DFT results

## CaTcF<sub>6</sub> (space group Fm-3m)
DFT (LDA) results
density of states within about 0.2 eV of the Fermi level: 1.814 states/eV per atom

## Au<sub>3</sub>Ag (space group P6<sub>3</sub>/mmc), (0001) surface, 4.8 Å thick film
DFT (r2SCAN) results
mean distance to the nearest neighbour: 2.881 Å
distance between the film's outermost nuclei: 2.497 Å
shortest distance between two atoms: 2.879 Å

## K<sub>2</sub>MnHgCl<sub>6</sub> (space group P-1), (110) surface, 7.2 Å thick film
HISS results
remark: not the ground state; doubtful: the cells may differ in a second way, such as a distortion that only some of them made, so their differences needn't come from the stated change
calculated band gap: 4.87 eV

## Ac2MnO2Se2 (space group P-1)
hybrid DFT (HSE06) results
calculated widest gap near the Fermi level: 2.989 eV
calculated gap between filled and empty levels: 2.989 eV
largest spin moment on one atom: 4.240 μB

## MnHgTe<sub>2</sub> (space group R-3m), (11-20) surface, 7.6 Å thick film
BEEF-vdW results
magnetic moment: 0.78 μB/atom

## KAuTe<sub>2</sub> (space group P4/mbm)
DFT-PBEsol results
elastic constant C33: 78.14 GPa
elastic constant C44: 7.03 GPa
Poisson's ratio (Hill average): 0.296
longitudinal speed of sound in a polycrystal: 2.258 km/s
transverse speed of sound in a polycrystal: 1.214 km/s
elastic Debye temperature: 126.4 K

## Co<sub>2</sub>CdSi (space group Cmmm)
DFT (r2SCAN) results
lattice constant a: 3.881 Å
lattice constant b: 3.877 Å
lattice constant c: 6.564 Å
density: 8.689 g/cm³
mean distance to the nearest neighbour: 2.432 Å
mean distance from Cd to its 14 nearest neighbours: 2.841 Å

## V<sub>2</sub>CrGaO<sub>6</sub> (space group R3), nickel incorporated on the vanadium sublattice (Ni<sub>V</sub>) (site 1 of 2), 1 in every 8 substituted
hybrid DFT (HSE06) results
calculated gap between filled and empty levels: 0.000 eV
net spin moment of the cell: 3 μB
largest spin moment on one atom: 2.813 μB

## Cd<sub>4</sub>HgS<sub>3</sub>Te<sub>2</sub> (space group Cm), neutral antisite mercury on the tellurium sublattice (Hg<sub>Te</sub>) (next to 3 Cd and 1 Hg), 30-atom host supercell, chemical potentials taken from the elemental phases
rev-vdW-DF2 results
remark: doubtful: it includes the strain energy of another functional's geometry
formation energy: 1.63 eV

## TaWV<sub>2</sub>S<sub>8</sub> (space group P-6m2), neutral sulfur vacancy defect (Va<sub>S</sub>) (site 4 of 4), 36-atom supercell
HSE06+D3(BJ) results
density of states within about 0.4 eV of the Fermi level: 0.193 states/eV per atom
spin polarisation near the Fermi level: 16.14 %
net spin moment of the cell: 6.117 μB
largest spin moment on one atom: 1.173 μB

## MgY2Rh4P3 (space group C222), Hf substituting for Y, 1 in 6
hybrid DFT (HSE06) results
density of states within about 0.4 eV of the Fermi level: 0.294 states/eV per atom

## orthorhombic GeS, ruthenium incorporated on the germanium sublattice (Ru<sub>Ge</sub>), 1 in every 16 substituted
hybrid DFT (HSE06) results
calculated widest gap near the Fermi level: 1.746 eV
calculated gap between filled and empty levels: 1.746 eV
lab value: undoped GeS (Pnma): band gap 1.59 eV (single crystal, room-temperature absorption)